Computed values

PBEsol gives Li<sub>2</sub>TaNbO<sub>6</sub> (Fm-3m) (at p = 2.5 GPa) a cell volume per atom of 12.0 Å³/atom. PBE predicts that Ag<sub>5</sub>NCl<sub>2</sub> (R-3m) has a cell volume per atom of 20.4 Å³/atom. Stillinger-Weber (force field) gives Zn4S3Te (Cm) (-3% biaxial strain in the (001) plane) a cell volume per atom of 21.6 Å³/atom. PBEsol predicts that Sn<sub>4</sub>Ge<sub>3</sub>Si<sub>5</sub> (Cm) has a cell volume per atom of 26.6 Å³/atom. rigid-ion Morse (force field) gives SrCaSn<sub>2</sub>O<sub>6</sub> (P4/mmm) a cell volume per atom of 13.2 Å³/atom. In the lab, Li (P63/mmc) shows a volume of 21.34 Å³/atom (78 K, diffraction). PBE+D3(BJ) gives Li (P63/mmc) a cell volume per atom of 18.3 Å³/atom. PBEsol predicts that SiSn (P6<sub>3</sub>/mmc) has a cell volume per atom of 21.9 Å³/atom. LDA gives CaCeCuO<sub>4</sub> (Aem2) a cell volume per atom of 11.9 Å³/atom. EAM (force field) gives WMoCuAl<sub>5</sub> (P4/mmm) a cell volume per atom of 16.1 Å³/atom. PBE gives CsKClI (R3m) a cell volume per atom of 45.1 Å³/atom. In experiments on LaZn (Pm-3m), the volume is 26.37 Å³/atom (diffraction). r²SCAN gives CsCl-type LaZn (Pm-3m) a cell volume per atom of 26.5 Å³/atom. PET-OMAD-S (machine-learned potential) gives GeBiGaTe4 (P2) a cell volume per atom of 30.8 Å³/atom. As measured, unstrained BN (F-43m) has a volume of 5.91 Å³/atom (diffraction). rev-vdW-DF2 gives BN (P-6m2) (+3% uniaxial strain along [11-20]) a cell volume per atom of 9.0 Å³/atom. PBE predicts that CdSn<sub>2</sub>O<sub>5</sub> (Cmcm) (-1.5% (001) biaxial strain) has a cell volume per atom of 14.4 Å³/atom. Measurements on unstrained Mo3P (I-42m) find a volume of 14.46 Å³/atom (173 K, diffraction). PBEsol gives trimolybdenum phosphide (I-42m) (-3.6% (001) biaxial strain) a cell volume per atom of 13.7 Å³/atom. GFN1-xTB (tight binding) gives In3Ga2AlN6 (P3m1) a cell volume per atom of 14.9 Å³/atom. LDA predicts that InGa<sub>2</sub>AsSb<sub>2</sub> (I-4m2) (uniaxial strain ε = +1% along [100]) has a cell volume per atom of 27.9 Å³/atom. When ThSi2 (P6/mmm) is measured, the volume is 20.38 Å³/atom (diffraction). LDA gives β-thorium disilicide a cell volume per atom of 19.7 Å³/atom. As measured, unstrained SnTe (Fm-3m) has a volume of 31.55 Å³/atom (diffraction). PBEsol predicts that rock-salt tin telluride (Fm-3m) (+1.5% (001) biaxial strain) has a cell volume per atom of 32.0 Å³/atom. PBEsol gives MgZn3Te4 (P63mc) a cell volume per atom of 29.3 Å³/atom. PBEsol predicts that AlWN<sub>2</sub> (P6<sub>3</sub>/mmc) has a cell volume per atom of 9.3 Å³/atom. Experiment gives unstrained AlN (P63mc) a volume of 10.43 Å³/atom (diffraction). PBE predicts that w-aluminum nitride (+1% (0001) biaxial strain) has a cell volume per atom of 10.8 Å³/atom. PBE predicts that NaBiHf<sub>2</sub>O<sub>6</sub> (P4mm) has a cell volume per atom of 14.3 Å³/atom. rev-vdW-DF2 predicts that WMoSe<sub>4</sub> (P-6m2) (+1% (0001) biaxial strain) has a cell volume per atom of 20.9 Å³/atom. PBE predicts that HfMoTiN<sub>3</sub> (Imm2) has a cell volume per atom of 10.6 Å³/atom. In experiments on unstrained Cu2ZnSnS4 (I-4), the volume is 20.02 Å³/atom (293 K, diffraction). PBE predicts that Cu2ZnSnS4 (I-42m) (+0.5% uniaxial strain along [001]) has a cell volume per atom of 20.5 Å³/atom. PET-OMat-S (machine-learned potential) predicts that Rb2CdSnIBr5 (Pmmm) has a cell volume per atom of 39.1 Å³/atom. r²SCAN gives SnSi<sub>7</sub>C<sub>8</sub> (Pm) a cell volume per atom of 11.0 Å³/atom. SevenNet-l3i5 (machine-learned potential) gives MgIr<sub>2</sub>Sn (Fm-3m) a cell volume per atom of 16.1 Å³/atom. As measured, InS (Pnnm) has a volume of 23.29 Å³/atom (diffraction). PBE gives indium monosulfide (Fm-3m) a cell volume per atom of 22.9 Å³/atom. As measured, unstrained CoFe (Pm-3m) has a volume of 11.66 Å³/atom (diffraction). MEAM (force field) predicts that CoFe (Cmmm) (uniaxial strain ε = +2.25% along [001]) has a cell volume per atom of 11.5 Å³/atom. r²SCAN predicts that SiGe (C2/c) has a cell volume per atom of 21.3 Å³/atom.